How well do first-principles methods describe Lu4CoB13 (P4/mnc)?

Volume. Calculations give 9.66 Å³/atom with DFT (r2SCAN). Experiment gives 10.61 Å³/atom (diffraction).